Computed values

With DFT-PBE, we obtain for HgSrO2 (Pnma, No. 62) a mean atomic volume of 16.4 A^3/atom. As measured, HgSrO2 (P3221) has a volume of 20.14 Å³/atom (diffraction).

With DFT-r2SCAN, we obtain for HgSnSeTe (Pm, No. 6) a mean atomic volume of 28.4 A^3/atom.

Calculations on ordered Ge0.5Si2.5N4 (Pm, No. 6) (+2% uniaxial strain parallel to [100]) with DFT-PBE yield a mean atomic volume of 11.0 A^3/atom.

With r²SCAN+rVV10, we obtain for rhombohedral BN a mean atomic volume of 8.8 A^3/atom. In the lab, BN (F-43m) shows a volume of 5.91 Å³/atom (diffraction).

Calculations on TlI (Fm-3m) (+0.5% biaxial strain in the (001) plane) with DFT-PBE yield a mean atomic volume of 45.6 A^3/atom. In experiments on unstrained TlI (Pm-3m), the volume is 36.99 Å³/atom (diffraction).

With vdW-DF, we obtain for graphite (C) (P63/mmc, No. 194) (+3% (0001) biaxial strain) a mean atomic volume of 10.0 A^3/atom. As measured, unstrained C (P63/mmc) has a volume of 8.82 Å³/atom (diffraction).

With PET-OMat-S (machine-learned potential), we obtain for NbHf2FeO8 (Cmm2, No. 35) a mean atomic volume of 12.2 A^3/atom.

Calculations on zinc blende HgSe (+4.5% (001) biaxial strain) with PET-OMAD-S (machine-learned potential) yield a mean atomic volume of 29.2 A^3/atom. Experimentally, unstrained HgSe (F-43m) has a volume of 28.15 Å³/atom (diffraction).

Calculations on PdIr2 (I4/mmm, No. 139) (-1% uniaxial strain parallel to [001]) with DFT-PBE yield a mean atomic volume of 14.7 A^3/atom.

With Stillinger-Weber (force field), we obtain for CdHgZn2S4 (Cm) (-3.6% biaxial strain in the (010) plane) a mean atomic volume of 21.4 A^3/atom.

With DFT-PBEsol, we obtain for NbGaO4 (P21/c, No. 14) a mean atomic volume of 9.9 A^3/atom. In the lab, NbGaO4 (C2) shows a volume of 12.59 Å³/atom (diffraction).

With DFT-PBEsol, we obtain for AlGaNAs (Pm) a mean atomic volume of 16.6 A^3/atom.